Simulation summary

## cubic diamond (C), +0.8% uniaxial strain along [001]
PBE+D2 results
electron effective mass: 0.40 m_0
measured: unstrained C (diamond, Fd-3m): electron mass = 0.386 m_e (single crystal, conductivity, time-resolved cyclotron resonance)

## beta-Li3Sb
r2SCAN results
orientationally averaged effective hole mass (harmonic average): 0.299 m_0

## trigonal B2NP in P3m1
PET-OMat-S (machine-learned potential) results
softest optical mode frequency at q = 0 (negative if unstable): 269.0 cm-1

## TaV2 Laves phase in Fd-3m, +1% biaxial strain in the (001) plane
PBEsol results
electrical resistivity at 300 K: 87 micro-ohm cm

## rhombohedral ordered Mg0.5Zn0.5O in R-3m, +1.6% uniaxial strain along [1-100]
PBEsol results
softest optical mode frequency at q = 0 (negative if unstable): 147.2 cm-1

## cubic ordered Ba0.75Sr0.25F2 in Pm-3m
PBEsol results
mass per unit volume: 4.905 g/cm³
average nearest-neighbour interatomic distance: 2.568 Å
cell parameter a: 6.042 Å
Sr–neighbour distance averaged over the 8 closest atoms: 2.544 Å
Ba–neighbour distance averaged over the 8 closest atoms: 2.641 Å

## NaCl-type InP
PBEsol results
remark: doubtful
⟨vF⟩: 7.485 10⁵ m/s

## D022 TaNi3
PBEsol results
formation energy from the elements: -0.4 eV/atom

## half-Heusler LiZnP
GW (G0W0@PBE) results
theoretical min. direct gap: 2.379 eV

## AgAuSn2 in P-3m1
MACE-MPA-0 (machine-learned potential) results
formation energy from the elements: -0.1 eV/atom

## trigonal ordered Sc0.5In0.5N in P3m1, +3.6% biaxial strain in the (0001) plane
HSE06 results
theoretical band-gap energy: 1.6 eV

## CdTe, -0.5% biaxial strain in the (001) plane
bond-order (force field) results
average volume per atom: 34 Å³ per atom
measured: unstrained CdTe (F-43m): volume = 34.01 Å³/atom (diffraction)

## tetragonal AlBN2 in P-4m2
MS2 results
theoretical band-gap energy: 3.5 eV

## VSi3 in I4/mmm
PET-OMat-S (machine-learned potential) results
formation energy from the elements: 0.1 eV/atom

## tetragonal LaCo2B2 in I4/mmm, +3% uniaxial strain along [001], other dimensions held
r2SCAN results
ρ0λ along c: 12.77 10⁻¹⁶ Ω m²
E_strained − E_unstrained: 6.969 meV per atom
tension-positive uniaxial stress: 5.568 GPa

## V in Im-3m, +1% biaxial strain in the (001) plane
PBEsol results
remark: doubtful
λ: 1.593
measured: unstrained V (bcc, Im-3m): electron–phonon coupling constant = 0.6

## CsCl-type PdCu
r2SCAN results
remark: without LO-TO splitting
maximum zone-center phonon frequency (no LO-TO splitting): 213 cm-1

## fluorite-type AuGa2
PBEsol results
mass per unit volume: 9.915 g/cm³
average nearest-neighbour interatomic distance: 2.635 Å
cell parameter a: 6.085 Å
mean distance between the gallium site and the 4 closest atoms: 2.635 Å
measured: a = 6.079 Å (polycrystal, X-ray diffraction)

## trigonal InAl2N3 in P-3m1
PBEsol results
polycrystalline shear modulus in the Voigt-Reuss-Hill approximation: 154.2 GPa
Young's modulus (Voigt–Reuss–Hill average): 377.6 GPa
elastic stiffness constant C11: 460.4 GPa
elastic stiffness constant C12: 133.4 GPa
elastic stiffness constant C13: 85.43 GPa

## Zr2TaB6 in R-3m
PBE results
average volume per atom: 10 Å³ per atom

## layered LiCoO2 in R-3m, +1.2% biaxial strain in the (0001) plane
PBEsol results
cell parameter a: 2.849 Å
unit-cell parameter c: 13.69 Å
mass per unit volume: 5.067 g/cm³
average nearest-neighbour interatomic distance: 1.961 Å
shortest Co–X distance (X in the first shell): 1.917 Å
first-shell Co bond distance (max.): 1.917 Å
measured: unstrained LiCoO2 (R-3m): a = 2.816, c = 14.016 Å (powder, cathode from discharged cell, before storage, X-ray diffraction), density = 5.1 g/cm³

## rhombohedral ZnGeN2 in R-3m, -0.5% biaxial strain in the (0001) plane
PBEsol results
bulk modulus K: 224 GPa

## D022 TiAl3, -0.75% biaxial strain in the (001) plane
PBEsol results
softest optical mode frequency at q = 0 (negative if unstable): 204.5 cm-1
phonon contribution to the basal-plane electrical resistivity at 300 K: 8.909 micro-ohm cm
phonon-induced electrical resistivity in the c direction at 300 K: 9.879 micro-ohm cm
λ: 0.154
electron mean free path at 300 K: 16.55 nm
measured: TiAl3 (I4/mmm): resistivity = 20 μΩ cm (film, approximate value)

## tetragonal Nb2Fe2SbAs in P-4m2
PBEsol results
bulk modulus K: 194 GPa

## calcite LuBO3 in R-3c
PET-OMat-S (machine-learned potential) results
polycrystalline shear modulus in the Voigt-Reuss-Hill approximation: 67.84 GPa
Young's modulus (Voigt–Reuss–Hill average): 176.8 GPa
elastic stiffness constant C11: 287.8 GPa
elastic stiffness constant C12: 116.2 GPa
elastic stiffness constant C13: 102.3 GPa
elastic stiffness constant C33: 174.5 GPa

## niccolite (NiAs), +1.5% uniaxial strain along [0001]
WC results
density of states N(E) averaged over approximately EF ± 0.2 eV: 0.530 states/eV per atom
⟨vF⟩: 5.984 10⁵ m/s

## trigonal HfW3Al2C2 in P3m1
PBEsol results
remark: without LO-TO splitting
maximum zone-center phonon frequency (no LO-TO splitting): 694 cm-1

## cubic ordered Cs0.75K0.25I in Pm-3m
PBE results
formation energy from the elements: -1.6 eV/atom

## cubic BiIn2 in Fm-3m
LDA results
density of states N(E) averaged over approximately EF ± 0.2 eV: 0.662 states/eV per atom
⟨vF⟩: 5.871 10⁵ m/s

## tetragonal Ti2RuAl in P4/mmm
PBEsol results
remark: without LO-TO splitting
maximum zone-center phonon frequency (no LO-TO splitting): 320 cm-1

## rhombohedral Ti2Mo3 in R-3m
BLYP results
formation energy from the elements: -0.2 eV/atom

## rhombohedral Ti2CAs in R-3m
PBEsol results
formation energy from the elements: -0.9 eV/atom